[DFT-PBE] tetragonal sodium tetrafluorobromate(III) [I4/mcm, tetragonal]: shear modulus = 9.6 GPa, Young's modulus = 25 GPa
[DFT (r2SCAN)] cubic HfLu3N4 [Pm-3m, cubic]: shear modulus = 170 GPa, Young's modulus = 402 GPa
[r2SCAN+rVV10] tetragonal TaCsN2Br6 [I-4m2, tetragonal]: shear modulus = 4 GPa, Young's modulus = 11 GPa
[DFT (r2SCAN)] TaNi2Zn [Fm-3m]: shear modulus = 57 GPa, Young's modulus = 158 GPa
[r2SCAN+rVV10] hexagonal Co2LiNaO4 [P63/mmc, hexagonal]: shear modulus = 101 GPa, Young's modulus = 253 GPa
[DFT (r2SCAN)] MnTiO4 [Pmn21]: shear modulus = 125 GPa, Young's modulus = 320 GPa
[DFT (r2SCAN)] RhCuGe [Pnma]: shear modulus = 38 GPa, Young's modulus = 106 GPa
[DFT (r2SCAN)] pyrite-type palladium diarsenide: shear modulus = 65 GPa, Young's modulus = 166 GPa
[DFT (r2SCAN)] orthorhombic Ni4Co2GdSi4 [Amm2, orthorhombic]: shear modulus = 92 GPa, Young's modulus = 237 GPa
[DFT (r2SCAN)] rhombohedral ReMoTiB6 [R3m, rhombohedral], non-spin-polarized: shear modulus = 235 GPa, Young's modulus = 562 GPa
[DFT (r2SCAN)] SmFe4P12 [Im-3]: shear modulus = 128.8 GPa, Young's modulus = 307 GPa
[DFT (r2SCAN)] AuCu3-type lanthanum tristannide: shear modulus = 24 GPa, Young's modulus = 64 GPa; vs experiment: Young's modulus = 64 GPa (nanoindentation)
[DFT (r2SCAN)] trigonal AlNiCoSi2 [P3m1, trigonal]: shear modulus = 102 GPa, Young's modulus = 258 GPa
[DFT (r2SCAN)] tetragonal Au4Mn [I4/m, tetragonal]: shear modulus = 32 GPa, Young's modulus = 89 GPa
[DFT (r2SCAN)] TaCuSi [Pnma], no spin: shear modulus = 108 GPa, Young's modulus = 276 GPa
[r2SCAN+rVV10] orthorhombic UTlS3 [Pnma, orthorhombic]: shear modulus = 15.6 GPa, Young's modulus = 40.1 GPa